Q: What does MACE-MPA-0 (machine-learned potential) give for CdY₃C (Pm3̄m, No. 221)?
A: The longitudinal acoustic velocity (polycrystalline average) is 4.870 km s⁻¹, the polycrystalline shear wave velocity is 2.799 km s⁻¹ and the Debye temperature Θ_D from the average sound velocity is 321.5 K.

Task: estimate the PBEsol result for Ta₄AlW₅ (P4/mmm, No. 123).
Answer: bulk modulus 252 GPa

Task: estimate the vdW-DF3-opt1 result for Pt₈Cu (I4/mmm, No. 139).
Answer: formation energy from the elements -0.04 eV/atom

Q: What does PBEsol give for TlFeB2O6 (R-3) (on the lattice of InFeB2O6)?
A: The maximum local spin moment is 3.924 μ_B.

Task: estimate the PBEsol result for PdNi₂Ge₄ (R3̄m, No. 166) (+3% (0001) biaxial strain) (remark: without LO-TO splitting).
Answer: highest phonon wavenumber at q = 0 (without LO–TO splitting) 270 cm^-1

Task: estimate the HSE06 result for Pt₃Rh (Pm3̄m, No. 221) (cell parameters taken from Mn₃Rh).
Answer: computed band gap 0.00 eV

Task: estimate the r2SCAN result for Ba₃SrO₄ (Pm3̄m, No. 221).
Answer: a-axis length 5.462 Å, ρ_calc 5.743 g/cm^3, average nearest-neighbour interatomic distance 2.731 Å, shortest bond length from Sr to its first coordination sphere 2.731 Å and distance from Sr to its farthest first-shell neighbor 2.731 Å

Task: estimate the PET-MAD-S 1.6 (machine-learned potential) result for Ba₂Cu₃S₅ (Cmmm, No. 65) (under biaxial strain of +3% in the (001) plane, other dimensions fixed) (remark: without LO-TO splitting).
Answer: highest phonon wavenumber at q = 0 (without LO–TO splitting) 337 cm^-1

Task: estimate the PBEsol result for Ta₂NbRu₆Pt₃ (C2/m, No. 12) (under an applied pressure of 8 GPa) (remark: without LO-TO splitting).
Answer: highest phonon wavenumber at q = 0 (without LO–TO splitting) 251 cm^-1

Q: What does SCAN+rVV10 give for Rh₂In₃ (P3̄m1, No. 164)?
A: The volume is 18.8 A^3/atom.

Task: estimate the r2SCAN result for CaPbSe₂ (P4/mmm, No. 123) (cell parameters taken from SrPbSe₂).
Answer: average nearest-neighbour interatomic distance 3.109 Å and mean distance d_avg of the 6 nearest atoms from the Ca site 3.112 Å

Task: estimate the HSE06 result for Zn3Cd2In2S8 (F222) (-3.6% biaxial strain in the (001) plane, other dimensions held).
Answer: average nearest-neighbour interatomic distance 2.339 Å, shortest bond length from Zn to its first coordination sphere 2.283 Å and distance from Zn to its farthest first-shell neighbor 2.379 Å

Task: estimate the PBEsol result for GaAl7Sb8 (P3m1).
Answer: formation energy from the elements -0.11 eV/atom

Q: What does r2SCAN give for HfZr₃V₄Sn₄ (Amm2, No. 38)?
A: The ρ_calc is 8.034 g/cm^3, the average nearest-neighbour interatomic distance is 2.790 Å, the a-axis length is 5.564 Å, the unit cell dimension b is 5.564 Å, the unit-cell parameter c is 15.10 Å and the mean nearest-neighbour (NN) distance of hafnium for a coordination number of 5 is 2.885 Å.

Task: estimate the PBEsol+D3(BJ) result for AgAlSe₂ (silver aluminum diselenide) (P3m1, No. 156).
Answer: computed lowest direct band-gap energy E_dir 0.954 eV
Measurements on AgAlSe2 (I-42d) find a band gap of 2.55 eV.

Task: estimate the r2SCAN result for Ca₃SeC₃ (P6̄m2, No. 187) (uniaxial strain ∥ [0001]: -2.25%).
Answer: computed band gap 1.48 eV